At the HSE06 level, CuCd7Rh15TiO32 (R3m) shows a calculated VBM–CBM gap of 1.94 eV. At the r2SCAN+rVV10 level, tetragonal Ba3I2In2O5 (I4/mmm) shows a calculated VBM–CBM gap of 1.95 eV. At the r2SCAN level, beta-PbO2 (P42/mnm) shows a calculated VBM–CBM gap of 0.00 eV. In experiments on PbO2 (P42/mnm), the optical gap is 1.7 eV (β). According to GW (G0W0 from r2SCAN), tetragonal GaNdO4Sr (I4mm) (remark: 4f levels left out) has a calculated VBM–CBM gap of 5.71 eV. At the HSE06 level, tetragonal ISbZn2 (I-42d) shows a calculated VBM–CBM gap of 2.06 eV. At the PBEsol level, orthorhombic B2Fe2Sm (Fddd) (remark: 4f levels left out) shows a calculated VBM–CBM gap of 0.00 eV. According to HSE06, NaLuTe2 (Fd-3m) has a calculated VBM–CBM gap of 1.96 eV. According to HSE06, MgSb2F12 (R-3) has a calculated VBM–CBM gap of 7.05 eV. According to r2SCAN, zircon-type yttrium phosphate has a calculated VBM–CBM gap of 6.59 eV. In experiments on it, the optical gap is 8.55 eV (powder, 7 K, exciton peak in VUV luminescence excitation spectrum). At the HSE06 level, tetragonal BaLi2Se4Si (I-42m) shows a calculated VBM–CBM gap of 2.84 eV. In the lab, BaLi2Se4Si (I-42m) shows a band gap of 2.47 eV (tetragonal). According to HSE06, KAs4O6Cl (P6/mmm) has a calculated VBM–CBM gap of 4.60 eV. At the r2SCAN+D4 level, tetragonal Si3Te5Zr4 (P-42m) shows a calculated VBM–CBM gap of 0.00 eV. At the r2SCAN level, trigonal GdLiP2Pt2 (P-3m1) shows a calculated VBM–CBM gap of 0.00 eV. According to r2SCAN, PtRhF5 (C2/c) has a calculated VBM–CBM gap of 0.94 eV. According to HSE06, trigonal Cl6Li2Pb (P312) has a calculated VBM–CBM gap of 2.29 eV. At the PBE level, L12 Pt3Y (Pm-3m) shows a calculated VBM–CBM gap of 0.00 eV.